Simulation summary

formula  space group  system  observed  functional  cell volume per atom [Å3/atom]
BiSbSTe2  R3m  -  -  r2SCAN+rVV10  31
RbMnSb  P4/nmm  -  volume = 31.60 Å³/atom (diffraction)  PBEsol  30
WMoO6  P4mm  -0.8% biaxial strain in the (001) plane  -  PBEsol  14
ordered ZnSe₀.₈Te₀.₂  I4̄m2  (100) in-plane biaxial strain of -1%  -  Stillinger-Weber (force field)  24
Ag1 Cu6 Pt1  P6̄m2  -  -  PBE  13
S1 Zn1  P6₃mc  (0001) in-plane biaxial strain of -0.8%  unstrained S1 Zn1 (4-layer polytype, P63mc): volume = 19.81 Å³/atom (diffraction)  PET-MAD-S 1.6 (machine-learned potential)  19
N5 Ti4 V1  R3̄m  (112̄0) in-plane biaxial strain of +2.25%  -  r2SCAN  10
C5 Si2 Sn1  Cm  -  -  PET-OMat-S (machine-learned potential)  11
Y2AlSi2  Immm  -  volume = 20.17 Å³/atom (diffraction)  PET-OMAD-S (machine-learned potential)  20
BaZnSbF  P4/nmm  -  volume = 24.08 Å³/atom (293 K, diffraction)  SevenNet-0 (machine-learned potential)  25
Cd1 Pb1 S1 Se1  P3m1  -  -  PBE  33
GeSi5N8  I-4  +2% biaxial strain in the (110) plane  -  r2SCAN  10
Mg2 Pb1 Pt1  P6₃/mmc  pressure: 2 GPa  -  WC  20
19H-SiC  P3m1  -1.2% biaxial strain in the (0001) plane  unstrained SiC (P3m1): volume = 10.34 Å³/atom (diffraction)  CHGNet 0.3.0+D3(BJ) (machine-learned potential)  10
SnGeSi2O8  C2  -  -  SevenNet-0 (machine-learned potential)  16
Cd2 Mg1 Se3  I4̄m2  -  -  PBE  29
ordered TiSe₁.₅Te₀.₅  P3m1  (0001) in-plane biaxial strain of -0.5%  -  LDA  22
Ba3 Nb1 O9 Sr1 Ta1  P3m1  -  -  MACE-MPA-0 (machine-learned potential)  16
WMo3S8  Pmm2  +0.8% biaxial strain in the (001) plane  -  PBE+D3(BJ)  18
Cd1 Ge1 Hf1 O6 Zn1  R3  (0001) in-plane biaxial strain of +0.75%  -  PBE  11
C1 Ge3 Si3 Sn1  Cm  (001) in-plane biaxial strain of -1.5%  -  PBEsol  19
TiGe3O8  Cmmm  -  -  PBEsol  10
Fe  I4/mmm  (110) in-plane biaxial strain of -2.4%  unstrained Fe (Im-3m): volume = 11.73 Å³/atom (diffraction)  PBEsol  10
Bi1 Sb5 Te9  Cm  -  -  SevenNet-l3i5+D3(BJ) (machine-learned potential)  32